Calculated properties

Compound, Space group, System, Functional, Remark, Result, lab value
cubic Cu-In compound CuIn₄, No. 221, -, rev-vdW-DF2, doubtful, electronic density of states near the Fermi level (within about 0.2 eV) 0.376 states/eV per atom, -
YCuOSe, P4/nmm, -, PBEsol, without LO-TO splitting, highest-frequency Γ mode without LO–TO splitting 526 cm⁻¹, -
cubic Ta-Co-Al compound TaCo₂Al, No. 225, (001) plane strained biaxially by -1.5%, HSE06, -, net magnetization 0.50 μ_B/atom, unstrained TaCo2Al (Fm-3m): saturation moment per atom 0.375 μB
orthorhombic Ca-Mg-Pd compound Ca₂MgPd₂, No. 71, -, r2SCAN, without LO-TO splitting, highest-frequency Γ mode without LO–TO splitting 278 cm⁻¹, -
stannite-type copper cadmium tin selenide, -, (100) plane strained biaxially by -2.4%, CHGNet 0.3.0 (machine-learned potential), without LO-TO splitting, highest-frequency Γ mode without LO–TO splitting 163 cm⁻¹, -
HfZr2SiO8, I-42m, at 15 GPa, HSE06, -, volume 10.0 A^3/atom, -
orthorhombic Cu-Ti compound Cu₂Ti, No. 63, -, r2SCAN, -, ρ 7.415 g/cm^3; mean nearest-neighbour (NN) spacing 2.561 Å; a-axis lattice constant 7.917 Å; length of lattice vector b 4.523 Å; c-axis lattice parameter 4.376 Å; ⟨d⟩ from the Ti site to its 12 NNs 2.671 Å, -
MgLaNi2Bi2, P-3m1, -, r²SCAN+rVV10, -, electronic density of states near the Fermi level (within about 0.2 eV) 0.573 states/eV per atom, -
A15 AuTa₃, No. 223, -0.5% strain applied along the [001] axis, MACE-MPA-0 (machine-learned potential), -, minimum optical phonon frequency ω_min at the Γ point (imaginary modes negative) 52.93 cm⁻¹, -
cubic lithium copper sulfide (LiCuS), No. 216, -, SG4, -, K0 78 GPa, -
trigonal barium titanium tin oxide (Ba₃TiSn₂O₉), No. 164, -, PBEsol, doubtful, hole effective mass mh* harmonically averaged over directions 1.053 m0, -
Ga2AlN2As, P3m1, -, revTPSS, doubtful: it includes the strain energy of another functional's geometry, enthalpy of formation -0.39 eV per atom, -
B1 cadmium sulfide, -, -, QSGW, -, calculated minimum direct band gap 3.011 eV, CdS (P63mc): band gap 2.42 eV
cubic lithium tantalum ruthenium germanide (LiTaRuGe), No. 216, -, RPA@r²SCAN, -, enthalpy of formation -0.43 eV per atom, -
monoclinic vanadium pentafluoride (VF₅), No. 9, pressure: 1.5 GPa, r²SCAN-L, -, calculated minimum direct band gap 3.427 eV, -
ZrNbN2, Pmma, -, PET-OMat-S (machine-learned potential), -, minimum optical phonon frequency ω_min at the Γ point (imaginary modes negative) 146.2 cm⁻¹, -
SiC, P-6m2, +0.5% uniaxial strain along [11-20], r²SCAN+rVV10, -, calculated minimum direct band gap 2.222 eV, "unstrained SiC (cubic, F-43m): smallest direct gap 6.0 eV (300 K)"
L12 Pt₃Mn, -, (110) plane strained biaxially by -1.6%, PBEsol+SOC, -, calculated energy gap 0.00 eV, -
trigonal Pt₂TiS₃Se₃, No. 156, (0001) plane strained biaxially by -4.5%, TM, -, electronic density of states near the Fermi level (within about 0.2 eV) 0.099 states/eV per atom, -
tetragonal silver lanthanum molybdate (LaAgMo₂O₈), No. 82, (001) plane strained biaxially by -1.5%, PBEsol, -, calculated energy gap 2.34 eV, -
cubic Ag-Pt-Cu compound AgPtCu₄, No. 216, -, r2SCAN, -, EPC constant λ 0.333; electronic mean free path ℓ at 300 K 11.83 nm, -
Tl3VO4, Imm2, -1.5% uniaxial strain along [100], evGW@r²SCAN, "doubtful: the step to a band edge, which was taken from another method's bands, may not hold here", calculated energy gap 3.89 eV, -
orthorhombic Ti-Rh-Pt-Au compound TiRhPtAu, No. 47, keeping the ZrRhPtAu lattice, WC+SOC, -, mean Fermi speed 2.146 10⁵ m/s, -
monoclinic ordered Si₀.₆₂₅Ge₀.₃₇₅, No. 8, -, PBEsol, -, enthalpy of formation 0.02 eV per atom, -
L21 GaMnFe₂, No. 225, -, HSE06, not the ground state, electronic density of states near the Fermi level (within about 0.2 eV) 0.613 states/eV per atom; spin polarisation near the Fermi level -64.88 %; largest atomic spin magnetic moment 4.042 Bohr magnetons, -
monoclinic Ti₂ZrHfGe₂Si₆, No. 5, -, r2SCAN, -, enthalpy of formation -0.46 eV per atom, -
orthorhombic Al₂GaP₂Sb, No. 44, -, r2SCAN, -, ρ 3.684 g/cm^3; mean nearest-neighbour (NN) spacing 2.435 Å; a-axis lattice constant 4.032 Å; length of lattice vector b 4.033 Å; c-axis lattice parameter 17.04 Å; ⟨d⟩ from the Sb site to its 4 NNs 2.596 Å, -
hexagonal La-Ir-Au compound LaIrAu, No. 187, -, PBEsol, -, basal-plane ρλ 12.12 10⁻¹⁶ Ω m²; ρ0 × λ (∥ c) 21.97 10⁻¹⁶ Ω m², -
trigonal InGeCrF₆, No. 143, "+1.5% strain along the [112̄0] axis, no transverse cell relaxation", rVV10, -, net magnetization 0.33 μ_B/atom, -
MgAg2GeSe4, I-42m, -, PBEsol, -, enthalpy of formation -0.41 eV per atom, -
monoclinic cobalt silver telluride (CoAgTe₄), No. 10, pressure: 1 GPa, r²SCAN+SOC, -, volume 25.3 A^3/atom, -
monoclinic ordered GeS₁.₅Se₀.₅, No. 6, (100) plane strained biaxially by +1%, HSE06, -, calculated minimum direct band gap 1.094 eV, -